{"compound": "cubic CsPbCl3", "space_group": "Pm-3m", "method": "GGA-PBEsol", "length of lattice vector a [Å]": 5.611, "ρ_calc [g/cc]": 4.197, "average distance from each atom to its closest neighbor [Å]": 3.038, "shortest Pb nearest-neighbor distance [Å]": 2.805, "expt.": "a = 5.605 Å (cubic), density 4.168 g/cm³ (cubic perovskite, 323 K, X-ray)"}
{"compound": "Li4CaCdSn2", "space_group": "R-3m", "method": "GGA-PBE", "length of lattice vector a [Å]": 4.839, "unit cell dimension c [Å]": 24.32, "ρ_calc [g/cc]": 4.218, "average distance from each atom to its closest neighbor [Å]": 2.855}
{"compound": "Sn4SiGe5", "space_group": "Imm2", "method": "r²SCAN", "length of lattice vector a [Å]": 4.246, "length of lattice vector b [Å]": 4.251, "unit cell dimension c [Å]": 30.20, "ρ_calc [g/cc]": 5.276, "average distance from each atom to its closest neighbor [Å]": 2.568, "shortest Sn–X distance (X in the first shell) [Å]": 2.603}
{"compound": "Si5CGe4", "space_group": "Imm2", "system": "biaxial ε_∥ = +1%, (001) plane", "method": "GGA-PBEsol", "length of lattice vector a [Å]": 3.769, "length of lattice vector b [Å]": 19.02, "unit cell dimension c [Å]": 5.224, "ρ_calc [g/cc]": 3.928, "average distance from each atom to its closest neighbor [Å]": 2.208, "shortest Si–X distance (X in the first shell) [Å]": 1.913}
{"compound": "lithium iron nitride Li3FeN2", "space_group": "Ibam", "system": "ε_[010] = +1%, uniaxial", "method": "GGA-PBEsol", "length of lattice vector a [Å]": 4.750, "length of lattice vector b [Å]": 9.493, "unit cell dimension c [Å]": 4.609, "ρ_calc [g/cc]": 3.346, "average distance from each atom to its closest neighbor [Å]": 1.978, "shortest N–X distance (X in the first shell) [Å]": 1.891, "expt.": "Li3FeN2 (Ibam): a = 4.872, b = 9.677, c = 4.792 Å (powder, X-ray diffraction, on the paper's own axes)"}
{"compound": "indium gallium antimonide In2GaSb3", "space_group": "Cc", "system": "biaxial ε_∥ = -0.5%, (010) plane", "method": "r²SCAN", "length of lattice vector a [Å]": 13.50, "length of lattice vector b [Å]": 7.857, "unit cell dimension c [Å]": 8.654, "ρ_calc [g/cc]": 5.619, "average distance from each atom to its closest neighbor [Å]": 2.709, "shortest Sb–X distance (X in the first shell) [Å]": 2.646}
{"compound": "barium lead tin oxide BaPbSn2O6", "space_group": "P4/mmm", "system": "ε_[110] = -2%, uniaxial", "method": "GGA-PBE", "length of lattice vector a [Å]": 4.129, "unit cell dimension c [Å]": 8.350, "ρ_calc [g/cc]": 7.911, "average distance from each atom to its closest neighbor [Å]": 2.232, "shortest Sn–X distance (X in the first shell) [Å]": 2.064, "longest Sn–X distance (X = first-shell neighbor) [Å]": 2.111}
{"compound": "SnGeO4", "space_group": "P2/c", "system": "-1.2% biaxial strain in the (100) plane", "method": "r²SCAN", "length of lattice vector a [Å]": 4.608, "length of lattice vector b [Å]": 5.449, "unit cell dimension c [Å]": 4.931, "ρ_calc [g/cc]": 6.856, "average distance from each atom to its closest neighbor [Å]": 1.895, "shortest O–X distance (X in the first shell) [Å]": 1.846}
{"compound": "lithium iron fluoride LiFeF4", "space_group": "I41/amd", "method": "GGA-PBE", "remark": "not the ground state", "length of lattice vector a [Å]": 6.385, "unit cell dimension c [Å]": 6.901, "ρ_calc [g/cc]": 3.276, "average distance from each atom to its closest neighbor [Å]": 1.868, "shortest F–X distance (X in the first shell) [Å]": 1.863, "longest F–X distance (X = first-shell neighbor) [Å]": 1.898}
{"compound": "ZrTiSiGe", "space_group": "Pm", "method": "GGA-PBEsol", "length of lattice vector a [Å]": 5.193, "length of lattice vector b [Å]": 3.743, "unit cell dimension c [Å]": 6.802, "ρ_calc [g/cc]": 6.025, "average distance from each atom to its closest neighbor [Å]": 2.574, "β (conventional cell) [°]": 90.91}
{"compound": "α-ZrSi", "system": "biaxial ε_∥ = -1.5%, (010) plane", "method": "GGA-PBE", "length of lattice vector a [Å]": 6.912, "length of lattice vector b [Å]": 3.848, "unit cell dimension c [Å]": 5.242, "ρ_calc [g/cc]": 5.683, "average distance from each atom to its closest neighbor [Å]": 2.602, "shortest Si–X distance (X in the first shell) [Å]": 2.478, "expt.": "ZrSi (Pnma): a = 6.993, b = 3.784, c = 5.3 Å (powder, Debye-Scherrer XRD, on the paper's own axes); unstrained ZrSi (B27 orthorhombic, Pnma): density 5.56 g/cm³"}
{"compound": "chalcopyrite CuGaSe2", "space_group": "I-42d", "system": "biaxial ε_∥ = +1%, (001) plane", "method": "GGA-PBE", "length of lattice vector a [Å]": 5.745, "unit cell dimension c [Å]": 11.16, "ρ_calc [g/cc]": 5.253, "average distance from each atom to its closest neighbor [Å]": 2.455, "shortest Ga–X distance (X in the first shell) [Å]": 2.483, "longest Ga–X distance (X = first-shell neighbor) [Å]": 2.483, "expt.": "unstrained CuGaSe2 (chalcopyrite, I-42d): a = 5.61, c = 11 Å (298 K), density 5.56 g/cm³"}